Calculated properties

ordered Al1.5Ga0.5S3 (P1, #1) was studied in DFT (PBEsol), where its mean electron mass equals 0.36 m_e.

WTi5Sb2 (P-4m2, #115) was studied in DFT (PBEsol) (remark: doubtful: the average over energy may be far from the value at the Fermi level itself, and can even change the other way), where its density of states within about 0.2 eV of the Fermi level equals 1.460 states/eV per atom.

Within DFT-LDA, CrCuCoS4 (P222, #16) (remark: doubtful) is found to have an energy of formation of -0.5 eV/atom.

Within HSE03, ScCo2Sn (Fm-3m) (remark: doubtful) is found to have a volume of 16 Å³/atom. In experiments on ScCo2Sn (Fm-3m), the volume is 14.81 Å³/atom (diffraction).

Within GW (G₀W₀@r2SCAN), BAl3P2As2 (Pmm2, #25) is found to have a computed smallest direct gap of 1.566 eV.

Within HLE17, zircon-type VYO4 (at 3 gigapascals) is found to have a computed smallest direct gap of 2.992 eV. Experimentally, VYO4 (I41/amd) at ambient pressure has a band gap of 3.8 eV.

ordered Sn0.125Si0.875 (Cm, #8) (+0.8% biaxial strain parallel to (001)) was studied in B3PW91, where its computed band gap equals 1.3 eV.

AlCd2NO2 (Cmc21, #36) was studied in MS1, where its energy of formation equals -1.3 eV/atom.

Within r2SCAN+D4, Bi3S3O2 (I4/mmm, #139) (+1.6% biaxial strain parallel to (001)) is found to have an energy relative to the unstrained cell of 6.442 meV/atom and a mean in-plane stress, positive in tension of 3.061 GPa.

Within PET-OMAD-S (machine-learned potential), ordered AgAlS0.5TeSe0.5 (C2, #5) is found to have a transverse speed of sound in a polycrystal of 1.810 km/s and an elastic Debye temperature of 204.5 K.

Cu2CdGeS2Se2 (Fmm2) was studied in GW (G₀W₀@HSE06), where its computed band gap equals 1.1 eV.

GaAuSe2 (I-42m, #121) was studied in SevenNet-l3i5 (machine-learned potential), where its elastic constant C44 equals 0.77 GPa and its Poisson's ratio (Hill average) equals 0.349.

Within vdW-DF2, Sc3RuAg2 (P4/mmm) is found to have a density of states within about 0.2 eV of the Fermi level of 0.828 states/eV per atom.

MgAgP (P4/nmm) was studied in PET-MAD-S 1.6 (machine-learned potential), where its shear modulus (Hill average) equals 35.25 GPa, its Young's modulus (Hill average) equals 92.71 GPa, its elastic constant C11 equals 135.8 GPa, its elastic constant C12 equals 46.17 GPa, its elastic constant C13 equals 65.08 GPa and its elastic constant C33 equals 128.2 GPa.

Within r2SCAN meta-GGA, AgCuFr2O4 (Amm2, #38) (uniaxial strain ∥ [100]: +3%, transverse dimensions constant) is found to have a computed band gap of 1.3 eV.

Within BLYP, RhAgCs2F6 (Fm-3m, #225) is found to have a mean electron mass of 0.91 m_e.